r²SCAN+D3 predicts that chalcopyrite ZnSnP2 in I-42d, no. 122 (remark: the highest polar mode's) has a TO phonon at Γ of 363 cm⁻¹.

PBEsol predicts that TlTaS3 in Pnma, no. 62 has a formation energy of -0.8 eV/atom.

B3LYP predicts that monoclinic ZnAs2 has a formation energy of -0.2 eV/atom. As measured, it has a formation enthalpy of -73.61 kJ/mol (emf of a molten-salt cell).

RPBE gives gray tin (Sn) (remark: without LO-TO splitting) a highest zone-center phonon frequency of 167 cm-1. As measured, Sn (diamond cubic (alpha-Sn), Fd-3m) has a highest zone-centre phonon of 198 cm⁻¹ (film, 300 K, Raman spectroscopy).

SCAN predicts that Y3Ga5O12 in Ia-3d, no. 230 has a lattice constant a of 12.277 Å. As measured, it has a = 12.273 Å.

optB88-vdW predicts that TlGaTe2 in I4/mcm, no. 140 has a formation energy of -0.4 eV/atom.

LAK predicts that YbB6 in Pm-3m, no. 221 has a longitudinal speed of sound of 7.00 km/s, a transverse speed of sound of 3.98 km/s and a Debye temperature of 559 K. When it is measured, the Debye temperature is 450 K (diffraction, x-ray).

LDA predicts that 1T-VSe2 in P-3m1, no. 164 has a lattice constant a of 3.253 Å and a lattice constant c of 5.937 Å. Experiment gives it a = 3.359, c = 6.108 Å (octahedral coordination).

HSE06+D3 predicts that La5Si3 in I4/mcm has a lattice constant a of 7.879 Å and a lattice constant c of 13.484 Å. Experiment gives it a = 7.976, c = 14.107 Å (diffraction).

optB88-vdW gives chalcopyrite AgGaTe2 a formation energy of -0.2 eV/atom. As measured, AgGaTe2 (I-42d) has a formation enthalpy of -140.2 kJ/mol.

r²SCAN predicts that CuAl2-type FeGe2 has a volume of 14 Å³/atom.

PBEsol predicts that Hf2InC MAX phase has a volume of 17 Å³/atom.

PBE predicts that K2O2 in Cmce, no. 64 has a calculated band gap of 2.4 eV.

r²SCAN0 predicts that beta-K2SO4-type Tl2SeO4 (remark: it relaxed far from the starting structure) has a bulk modulus of 21 GPa.

PBEsol gives KV4O10 in Cmcm, no. 63 a net magnetic moment of 0.0 μB/atom.

revPBE predicts that Cu2ZnSiS4 in Pmn21 has a lattice constant a of 7.447 Å, a lattice constant b of 6.528 Å and a lattice constant c of 6.212 Å. Measurements on it find a = 7.437, b = 6.4, c = 6.139 Å (single crystal, 296 K, single-crystal X-ray diffraction, on the paper's own axes).